Computed values

Calculations on delafossite CoO₂Pt ((0001)-plane biaxial strain: -0.75%) with optB88-vdW (remark: doubtful) yield a mean density of states in a window of roughly ±0.2 eV centred on E_F of 0.192 states/eV per atom.
Calculations on Mn₂S₃Zn (C2/m) (chemically ordered, C2/m) with optB88-vdW (remark: not the ground state; doubtful: it includes the strain energy of another functional's geometry) yield an energy relative to the ordered Immm structure of -2.073 meV atom⁻¹.
Calculations on GaInSe₂ (P3m1) ((0001)-plane biaxial strain: +0.75%) with r2SCAN+D3(BJ) yield a length of lattice vector a of 3.909 Å, a lattice constant c of 32.98 Å, a mass per unit volume of 5.213 g/cc, an average nearest-neighbor distance ⟨d_NN⟩ of 2.553 Å, a shortest Se–neighbor distance in the first coordination shell of 2.503 Å and a maximum first-shell bond length around selenium of 2.619 Å.
With HSE06 hybrid DFT, we obtain for HgZnTe2 (P63mc) a calculated minimum direct band gap of 0.597 eV.
Experimentally, HgO (Pnma) has a static permittivity of 12.6 (298 K, red form, at 100 kHz). With PBE+D3(BJ), we obtain for montroydite (HgO) (Pnma) (remark: doubtful) a static ε_r of 11.7.
Calculations on BC₃CoSc₃ (Cm) with DFT (PBE) yield a mean density of states in a window of roughly ±0.2 eV centred on E_F of 0.459 states/eV per atom.
With PBE+D3(BJ), we obtain for Mo₃ReS₈ (Pmm2) ((010)-plane biaxial strain: -3%) a mean density of states in a window of roughly ±0.4 eV centred on E_F of 0.219 states/eV per atom, an E(ε) − E(0) of 25.20 meV atom⁻¹ and a mean in-plane stress (negative in compression) of -8.023 GPa.
With r2SCAN meta-GGA, we obtain for Au₂CuPd (P3m1) (external pressure of 8 GPa) a V/N of 14.9 A^3/atom.
Calculations on LaCuOS (P4/nmm) (+2% biaxial strain in the (001) plane, other dimensions held) with DFT (PBEsol) yield a static ε_r of 26.0.
Calculations on AlN (P-6m2) with MACE-MPA-0 (machine-learned potential) yield a relative energy vs. the wurtzite polymorph of 750.7 meV atom⁻¹.
Calculations on AlGaIn₂N₄ (Cm) ((001)-plane biaxial strain: +1%) with DFT (PBE) yield a length of lattice vector a of 12.50 Å, a unit-cell parameter b of 3.394 Å, a lattice constant c of 5.849 Å, a mass per unit volume of 5.816 g/cc, an average nearest-neighbor distance ⟨d_NN⟩ of 2.000 Å and a shortest Al–neighbor distance in the first coordination shell of 1.888 Å.
Calculations on AlInSb₂ (P4̄m2) ([100] axis strained by +1%, remaining dimensions unchanged) with GW (G0W0@LDA) yield a calculated energy gap of 0.86 eV.
With PET-OMat-S (machine-learned potential), we obtain for Ti3CN2 (C2/m) (-2% biaxial strain in the (001) plane) an E(ε) − E(0) of 13.66 meV atom⁻¹ and a mean in-plane stress (negative in compression) of -11.49 GPa.
Calculations on Al₂InN₆Sc₃ (Cm) ((001)-plane biaxial strain: +0.75%) with HSEsol yield a calculated energy gap of 2.27 eV.
Calculations on Hf₄MoN₅ (R3̄m) with MACE-MPA-0 (machine-learned potential) yield a V/N of 11.5 A^3/atom.
In experiments on unstrained InSb (zinc blende, F-43m), the highest zone-centre phonon is 180 cm⁻¹ (Raman spectroscopy). Calculations on wurtzite InSb (P6₃mc) ((112̄0)-plane biaxial strain: +0.5%) with MACE-MPA-0 (machine-learned potential) (remark: without LO-TO splitting) yield a maximum zone-center phonon frequency (no LO-TO splitting) of 171 cm-1.